First-principles data

Crystal; Symmetry; System; experiment; Method; Remark; Result
Ni3Cu5; P2/m, #10; +0.75% equibiaxial strain in (010); -; DFT (PBE); -; "maximum first-shell bond length around nickel 2.575 Å; perpendicular strain ε⊥ along the (010) normal -0.645 %"
TaRu3; Pm-3m, #221; uniaxial strain ∥ [110]: +1%; -; r2SCAN meta-GGA; -; volume per atom 14.6 Å³/atom
ScVPSb; P63mc, #186; -; -; PET-MAD-S 1.6 (machine-learned potential); -; elastic constant C44 98.14 GPa
In2SeS; P-6m2; -; -; PBE+D3(BJ); -; "elastic constant C13 13.81 GPa; elastic constant C33 35.95 GPa; elastic constant C44 10.34 GPa"
MgZnO2; Cm; -1% biaxial strain in the (010) plane; -; DFT (PBEsol); -; electron effective mass 0.27 m_e
RuIrO3; R3c; -; -; PET-OMat-S (machine-learned potential); "doubtful: it relaxed to a cell whose proportions differ from the given one's by over 8%; without LO-TO splitting"; highest Γ-point phonon frequency 563 1/cm
GaTa; Cmmm, #65; uniaxial strain ∥ [010]: -3%; -; DFT (PBE); doubtful; E_strain 6.078 meV/atom
LaMnZn2; P4/mmm, #123; -1.5% equibiaxial strain in (001); -; SevenNet-l3i5 (machine-learned potential); -; "E_strain 1.320 meV/atom; half-trace of the in-plane stress tensor (compression negative) -0.744 GPa"
Ga; I-43d; +1.5% uniaxial strain along [110]; -; DFT (PBE); -; "density of states within about 0.2 eV of the Fermi energy 0.430 states/eV per atom; uniaxial stress σ (positive in tension) 0.527 GPa"
TaNb6N7; R-3; -; -; PET-OMat-S (machine-learned potential); -; lowest optical phonon frequency at Γ (imaginary shown as negative) -66.90 1/cm
Ni10Zn3Si3; Amm2; -; -; r2SCAN meta-GGA; -; density of states within about 0.4 eV of the Fermi energy 0.482 states/eV per atom
Pt3PdSi4; Pm, #6; +1% equibiaxial strain in (010); -; DFT (PBEsol); -; volume per atom 14.9 Å³/atom
TiTaNbSi3; I4mm, #107; -; -; r2SCAN meta-GGA; -; volume per atom 16.8 Å³/atom
Ba2ZrTiO6; P4mm, #99; -1% equibiaxial strain in (001); -; DFT (PBE); -; volume per atom 14.2 Å³/atom
Bi2Se3; Pnma; -1.5% biaxial strain in the (010) plane; unstrained Bi2Se3 (R-3m): hole mass 0.25 m_e (cyclotron mass, B perpendicular to c); PBE+D3(BJ); -; "hole eff. mass (directional harmonic avg.) 0.368 m_e; E_strain 2.746 meV/atom; half-trace of the in-plane stress tensor (compression negative) -1.027 GPa"
Mn5Al2B2C; R-3m; -; -; DFT (PBE); -; magnetic moment 0.88 μB/atom
YAH (yttrium orthoaluminate); -; +3% equibiaxial strain in (11-20); "unstrained YAlO3 (P63/mmc): a = 3.68, c = 10.52 Å (diffraction); unstrained YAlO3 (Pnma): density 5.37 g/cm³ (298 K, Ce-activated)"; DFT (PBE); -; "lattice constant a 3.532 Å; cell parameter along the c axis 11.81 Å; calculated density 4.394 g/cm3; mean distance to the closest neighbouring atom 1.967 Å; shortest O–X distance (X in the first shell) 1.862 Å; maximum first-shell bond length around oxygen 2.084 Å"
WCrO6; P21/m, #11; ε_biax = +3% in the (001) plane, all other strains zero; -; rev-vdW-DF2; -; "mean distance to the closest neighbouring atom 1.736 Å; shortest O–X distance (X in the first shell) 1.587 Å; maximum first-shell bond length around oxygen 2.018 Å"
Ba3HfSn2O9; P4/mmm, #123; at p = 3 GPa; -; DFT (PBEsol); -; volume per atom 13.9 Å³/atom
rock-salt lead selenide; Fm-3m, #225; at p = 4 GPa; PbSe (NaCl type, Fm-3m) at ambient pressure: electron mass 0.3 m_e (300 K, density-of-states); r2SCAN meta-GGA; -; electron effective mass 0.13 m_e
ScPbPI2; P-6m2, #187; -; -; r2SCAN+rVV10; -; formation energy per atom -0.73 eV per atom
AlB2N3; Cm, #8; -; -; DFT (PBE); -; volume per atom 8.8 Å³/atom
ZrHfSe4; P-4m2, #115; -; -; GW (G0W0@PBEsol); -; calculated lowest direct bandgap 0.763 eV
NbW2MoS8; Pmm2, #25; ε_biax = +2% in the (010) plane, all other strains zero; -; GFN1-xTB (tight binding); -; "density of states within about 0.4 eV of the Fermi energy 0.311 states/eV per atom; E_strain 8.496 meV/atom; half-trace of the in-plane stress tensor (compression negative) 3.641 GPa"